{"compound": "LaMnFeGe2 (lanthanum manganese iron germanide)", "space_group": "I-4m2", "system": "+1.5% uniaxial strain parallel to [110]", "method": "PBE", "remark": "doubtful", "density of states within about 0.2 eV of the Fermi level [states/eV per atom]": 0.661, "spin polarisation near the Fermi level [%]": 22.95, "largest spin moment on one atom [μB]": 2.903, "energy relative to the unstrained cell [meV/atom]": 1.397, "uniaxial stress, positive in tension [GPa]": 1.234}
{"compound": "Sn2ZrTiO6 (tin zirconium titanium oxide)", "space_group": "P4mm", "method": "WC", "calculated band gap [eV]": 1.00}
{"compound": "Al4SbAs3", "space_group": "Amm2", "method": "PBE", "formation energy [eV per atom]": -0.39}
{"compound": "YSc2F9 (yttrium scandium fluoride)", "space_group": "Cmmm", "method": "PBEsol", "elastic Debye temperature [K]": 468.9}
{"compound": "CoPt2PdSi4 (cobalt platinum palladium silicide)", "space_group": "Pm", "method": "PBE", "density of states within about 0.2 eV of the Fermi level [states/eV per atom]": 0.299}
{"compound": "WTe2 (tungsten telluride)", "space_group": "R3m", "method": "LDA", "shear modulus (Hill average) [GPa]": 36.64, "Young's modulus (Hill average) [GPa]": 89.23, "elastic constant C11 [GPa]": 155.0, "elastic constant C12 [GPa]": 33.99, "elastic constant C13 [GPa]": 22.17, "observed": "WTe2 (Pmn21): Young's modulus = 149.1 GPa (monolayer)"}
{"compound": "stishovite (SiO2)", "space_group": "P4_2/mnm", "method": "PBEsol", "bulk modulus [GPa]": 283, "observed": "bulk modulus = 288 GPa (stishovite, isothermal, based on K' = 6)"}
{"compound": "Pb4S3Se", "space_group": "P4/mmm", "method": "PBEsol", "remark": "doubtful: the gap is so narrow that the bands may be crossed or inverted", "calculated band gap [eV]": 0.09}
{"compound": "WNbSe2Te2", "space_group": "P3m1", "system": "ε_biax = +1.6% in the (0001) plane", "method": "rev-vdW-DF2", "volume [Å³ per atom]": 24.3}
{"compound": "K2TaNbO6 (potassium tantalum niobium oxide)", "space_group": "P4mm", "method": "PBEsol", "hole mass (harmonic mean over directions) [m_e]": 1.519}
{"compound": "TiIrO4 (titanium iridium oxide)", "space_group": "Cmmm", "system": "+2% uniaxial strain parallel to [001]", "method": "PBEsol", "longest distance from Ti to its first shell of neighbours [Å]": 1.981, "mean transverse strain [%]": -0.663}
{"compound": "Mo2SSe3", "system": "sheet", "method": "HSE06", "remark": "doubtful", "electron affinity [eV]": 4.12}
{"compound": "PtSnV2Se8 (platinum tin vanadium selenide)", "space_group": "P3m1", "system": "ε_biax = -1% in the (0001) plane", "method": "rev-vdW-DF2", "magnetic moment [μB per atom]": 0.19}
{"compound": "InScSi2O7", "space_group": "C2", "method": "PBE", "elastic Debye temperature [K]": 579.3}
{"compound": "SnGe2SiO8", "space_group": "C2/m", "system": "+0.5% uniaxial strain parallel to [001]", "method": "PBEsol", "hole mass (harmonic mean over directions) [m_e]": 1.353, "energy relative to the unstrained cell [meV/atom]": 0.121, "uniaxial stress, positive in tension [GPa]": 1.022}
{"compound": "Ba3SrTa2O9 (barium strontium tantalum oxide)", "space_group": "P-3m1", "method": "PBEsol", "remark": "doubtful", "hole mass (harmonic mean over directions) [m_e]": 1.512}
{"compound": "MgZnGeSe4", "space_group": "C2/m", "method": "PBE", "density of states within about 0.4 eV of the Fermi level [states/eV per atom]": 0.255}
{"compound": "Ta6GeSi", "space_group": "Pm-3", "system": "ε_biax = -1% in the (001) plane", "method": "r2SCAN", "density of states within about 0.2 eV of the Fermi level [states/eV per atom]": 0.956, "energy relative to the unstrained cell [meV/atom]": 3.671, "mean in-plane stress, positive in tension [GPa]": -3.857}
{"compound": "cubic GeTe", "method": "r2SCAN", "bulk modulus [GPa]": 52, "observed": "GeTe (rhombohedral, R3m): bulk modulus = 38.7 GPa (ceramic, 300 K, derived from ultrasonic sound velocities)"}
{"compound": "NbHfSTe3", "space_group": "P3m1", "system": "cell parameters taken from NbReSTe3", "method": "vdW-DF-cx", "density of states within about 0.2 eV of the Fermi level [states/eV per atom]": 0.968}
{"compound": "MnNbBr6 (manganese niobium bromide)", "space_group": "P-31m", "method": "MACE-MPA-0 (machine-learned potential)", "remark": "doubtful: it includes the strain energy of another functional's geometry", "formation energy [eV per atom]": -1.01}
{"compound": "InGa2N3 (indium gallium nitride)", "space_group": "P3m1", "method": "LDA", "formation energy [eV per atom]": -0.54}
{"compound": "ScInO3 (scandium indium oxide)", "space_group": "R3c", "system": "cell parameters taken from ScBiO3", "method": "PBE", "remark": "doubtful", "mean distance to the nearest neighbour [Å]": 2.198}
{"compound": "HfSnSi2O8", "space_group": "I-4m2", "method": "PBEsol", "lowest optical phonon at the zone centre (negative if imaginary) [cm⁻¹]": 134.6, "mean electronic relative permittivity": 3.975}
{"compound": "InGa3Se3S", "space_group": "P3m1", "system": "ε_biax = +1.6% in the (0001) plane", "method": "HSE06@PBE", "calculated band gap [eV]": 1.01}
{"compound": "RuTaO4 (ruthenium tantalum oxide)", "space_group": "P2_1/c", "method": "LAK", "remark": "doubtful: it includes the strain energy of another functional's geometry", "formation energy [eV per atom]": -2.17}
{"compound": "RbAlSiO4", "space_group": "P6_3", "system": "-3% uniaxial strain parallel to [11-20]", "method": "PET-OMAD-S+D3(BJ) (machine-learned potential)", "volume [Å³ per atom]": 14.5}
{"compound": "YPbPS", "space_group": "P4/mmm", "system": "ε_biax = -3% in the (001) plane", "method": "PBE", "volume [Å³ per atom]": 23.4}
{"compound": "LaMnCo", "space_group": "Imma", "system": "+3% biaxial strain in the (001) plane, other dimensions held", "method": "PET-OMat-S (machine-learned potential)", "energy relative to the unstrained cell [meV/atom]": 11.43, "mean in-plane stress, positive in tension [GPa]": 3.515}
{"compound": "W3Ti4MoSi8 (tungsten titanium molybdenum silicide)", "space_group": "Pm", "system": "+1.6% biaxial (010) strain at constant perpendicular cell length", "method": "SevenNet-l3i5 (machine-learned potential)", "energy relative to the unstrained cell [meV/atom]": 9.823, "mean in-plane stress, positive in tension [GPa]": 6.480}
{"compound": "spinel Y2CdS4", "space_group": "Fd-3m", "system": "ε_biax = -0.5% in the (001) plane", "method": "r2SCAN+D3(BJ)", "electron effective mass [electron masses]": 0.26}
{"compound": "BaMg2Bi2", "space_group": "P-3m1", "system": "+2.4% uniaxial strain along [0001]", "method": "HSE06@PBE", "calculated band gap [eV]": 1.21}